Calculated properties

## CsK2Rb2F5 [C2/m]
DFT-r2SCAN results
volume: 21.9 Å³ per atom

## In₄PAsSb₂ [Pmm2]
DFT-r2SCAN results
volume: 31.0 Å³ per atom

## 15R-ZnS
DFT-r2SCAN results
volume: 19.6 Å³ per atom
experimental value: volume 19.85 Å³/atom (15-layer polytype, diffraction)

## Cu₃Ag [Cmmm]
DFT-HSE06 results
volume: 13.6 Å³ per atom

## Cs₄BaSr₃Bi₄ [I4̄2m]
DFT-HSE06 results
volume: 52.0 Å³ per atom

## Ag₂CdVTe₄ [I4̄2m]
PET-OMat-S (machine-learned potential) results
volume: 32.4 Å³ per atom

## Ba₂Zn₃Si [P6̄m2]
AM05 results
volume: 26.7 Å³ per atom

## stibnite (Sb₂S₃), +2% uniaxial strain along [001]
PET-MAD-S 1.6+D3(BJ) (machine-learned potential) results
volume: 24.8 Å³ per atom
experimental value: unstrained Sb2S3 (Pnma): volume 24.16 Å³/atom (diffraction)

## Sc₅SbP₄ [Immm]
DFT-HSE06 results
volume: 20.0 Å³ per atom

## Li2MgSnSe4 [P2/m]
PET-OMat-S (machine-learned potential) results
volume: 21.4 Å³ per atom

## Sc₃CdGa₂ [P4/mmm]
DFT-r2SCAN results
volume: 19.6 Å³ per atom

## Mg₅Se₂Te₃ [I4̄m2], -0.8% uniaxial strain along [001]
DFT-r2SCAN results
volume: 30.5 Å³ per atom

## Mg₆Al₂N [Fm3̄m]
HSEsol+SOC results
volume: 17.9 Å³ per atom

## Rh2Cu3Al3 [P-62m]
SevenNet-l3i5 (machine-learned potential) results
volume: 14.1 Å³ per atom

## BaCa₂O₃ [Immm]
AM05 results
volume: 16.3 Å³ per atom

## Al₂O₃ [Cmc2₁], +1% biaxial strain in the (001) plane
DFT-PBEsol results
volume: 13.5 Å³ per atom
experimental value: unstrained Al2O3 (R-3c): volume 8.50 Å³/atom (diffraction)